3c-Fe7Se8: theory against experiment

### Curie temperature
| source | value | notes |
|---|---|---|
| r²SCAN | 677 K | calculated |
| experiment | 189 °C, or 462 K | hexagonal 3C |

### Volume
| source | value | notes |
|---|---|---|
| r²SCAN | 18.37 Å³/atom | calculated |
| experiment | 17.27 Å³/atom | diffraction |